Computed values

1. hexagonal-diamond germanium: AM05 shear modulus (Hill average) 49.26 GPa, Young's modulus (Hill average) 119.5 GPa, elastic constant C11 136.9 GPa, elastic constant C12 35.81 GPa, elastic constant C13 30.14 GPa, elastic constant C33 158.0 GPa; vs experimental value: Ge (Fd-3m): shear modulus 54.5 GPa (isotropic aggregate from single-crystal elastic constants), Young's modulus 138 GPa
2. RuAuAg₂ in Pmm2: GGA-PBEsol density of states within about 0.2 eV of the Fermi level 0.723 states/eV per atom, mean Fermi velocity 3.540 10⁵ m/s
3. In₂AlGaSe₆ in P1: GGA-PBEsol energy of formation -0.57 eV/atom
4. ZnGeN₂ (zinc germanium nitride) in P3m1: LDA lowest optical phonon at the zone centre (negative if imaginary) 120.8 cm⁻¹
5. MnP-type platinum monogermanide: GGA-PBE lowest optical phonon at the zone centre (negative if imaginary) 42.57 cm⁻¹
6. PdNi₂ in P3̄m1: PW91 calculated band gap 0.00 eV
7. WMoO₆ in P4/mmm, 8 GPa: r²SCAN change in volume -3.037 %
8. LiMnF₃ in R3̄, ε_biax = -1.5% in the (112̄0) plane: GGA-PBEsol volume 10.8 Å³/atom
9. HfGe₃Si₂N₈ in C2: GGA-PBEsol (remark: doubtful) hole mass (harmonic mean over directions) 1.562 m_e
10. PbTiS₃ in Amm2: MACE-MPA-0 (machine-learned potential) energy of formation -0.85 eV/atom
11. K₂BaGeO₄ in I4̄: GGA-PBEsol volume 19.9 Å³/atom
12. BaMg14Ga in Amm2, -1% biaxial strain in the (010) plane: LDA lattice constant a 10.06 Å, lattice constant b 6.349 Å, lattice constant c 11.47 Å, density 2.479 g/cm³, mean distance to the nearest neighbour 3.012 Å, shortest distance from Mg to its first shell of neighbours 2.828 Å
13. ZrVSi in P4/nmm, +3% shear strain between [001] and [100]: GGA-PBEsol calculated band gap 0.00 eV
14. zinc-blende ZnS in F-43m: Stillinger-Weber (force field) volume 19.7 Å³/atom; vs experimental value: volume 20.51 Å³/atom (diffraction)
15. La2PdCoSi4 in Amm2: r2SCAN+rVV10 (remark: doubtful: it includes the strain energy of another functional's geometry) energy of formation -0.72 eV/atom
16. InGaPAs in P3m1, (0001) plane strained biaxially by -2.4%, remaining dimensions unchanged: GGA-PBEsol (remark: without LO-TO splitting) top optical phonon 332 cm-1
17. NaCuAs in P6₃/mmc: r²SCAN volume 20.5 Å³/atom
18. Ba3VIr2O9 in P63/mmc: r²SCAN net moment 0.07 μB/atom
19. trigonal tellurium: PBE+D3(BJ) density 6.601 g/cm³, mean distance to the nearest neighbour 2.914 Å, lattice constant a 4.315 Å, lattice constant c 5.973 Å, shortest distance from Te to another atom 2.914 Å; vs experimental value: density 6.25 g/cm³ (hexagonal chains, 298 K), a = 4.456, c = 5.928 Å (293 K, selected value from a critical compilation)
20. CsRbZrBr₃I₃ in C2: rSCAN calculated band gap 2.16 eV
21. ReMoS₄ in R3m: PBE+D3(BJ) density 6.653 g/cm³, mean distance to the nearest neighbour 2.397 Å, lattice constant a 3.154 Å, lattice constant c 35.67 Å, mean distance from the Re site to its 6 nearest neighbours 2.395 Å
22. PbHgI₄ in R3̄m: LDA (remark: without LO-TO splitting) top optical phonon 134 cm-1
23. LiCl (lithium chloride) in P6₃mc: GGA-PBE lowest optical phonon at the zone centre (negative if imaginary) 74.86 cm⁻¹, mean electronic relative permittivity 2.447, long-wavelength refractive index (mean over directions) 1.564, birefringence (extraordinary less ordinary index) 0.006; vs experimental value: LiCl (Fm-3m): refractive index 1.662 (at 589 nm, 298 K); LiCl (rocksalt, Fm-3m): electronic permittivity 2.7 (long-wavelength electronic)
24. ZnAl₂S₄ (zinc thioaluminate), 2D sheet: SCAN electron affinity 3.33 eV